First-principles data

## lead metatantalate [No. 162]
r²SCAN results
me*: 0.95 m_0

## MnFeCo3Ni3 [P4mm]
MEAM (force field) results
remark: without LO-TO splitting
highest Γ-point phonon frequency: 292 cm⁻¹

## C3F6 [No. 2], pressure: 1 GPa
r2SCAN+D4 results
V/N: 11.4 A^3/atom

## nitinol [No. 129]
LDA results
V/N: 12.7 A^3/atom
measured: TiNi (P21/m): volume 13.64 Å³/atom (diffraction)

## cubic Laves phase ZrCr2, under biaxial strain of -1.5% in the (111) plane
PET-OMAD-S (machine-learned potential) results
strain energy Es: 3.335 meV/atom
direction-averaged in-plane stress σip (positive for tension): -2.522 GPa

## Ga3BN2Sb2 [No. 6]
r²SCAN results
remark: doubtful: it includes the strain energy of another functional's geometry
formation energy: -0.12 eV per atom

## Al6N5P [R3]
r²SCAN results
incompressibility: 176 GPa

## TaSn2 [No. 181]
r²SCAN results
V/N: 20.6 A^3/atom
measured: TaSn2 (Fddd): volume 22.04 Å³/atom (diffraction)